Benchmark for CuCrS2 (R3m)

### Lattice constant a
| source | value | notes |
|---|---|---|
| DFT (PBE) | 3.525 Å | calculated |
| DFT (r2SCAN) | 3.512 Å | calculated |
| DFT (PBEsol) | 3.462 Å | calculated |
| measured | 3.48 Å | layered rhombohedral, ordered, hexagonal setting, powder X-ray diffraction |
| measured | 3.47 Å | trigonal layered R3m, ceramic, 300 K, powder XRD |
| measured | 3.473 Å | 4 K, diffraction |

### Volume
| source | value | notes |
|---|---|---|
| r²SCAN+rVV10 | 16.14 Å³/atom | calculated |
| PW91 | 16.68 Å³/atom | calculated |
| MACE-MPA-0 (machine-learned potential) | 16.66 Å³/atom | calculated |
| DFT (PBEsol) | 15.68 Å³/atom | calculated |
| SevenNet-l3i5 (machine-learned potential) | 16.45 Å³/atom | calculated |
| PBE0 | 16.52 Å³/atom | calculated |
| PET-OMat-S (machine-learned potential) | 16.45 Å³/atom | calculated |
| DFT (r2SCAN) | 16.33 Å³/atom | calculated |
| DFT (PBE) | 16.48 Å³/atom | calculated |
| DFT (LDA) | 15.25 Å³/atom | calculated |
| measured | 16.20 Å³/atom | 4 K, diffraction |

### Debye temperature
| source | value | notes |
|---|---|---|
| DFT (r2SCAN) | 422 K | calculated |
| measured | 261 K | polycrystal, from elastic constants, from pulse-echo speeds of sound at room temperature |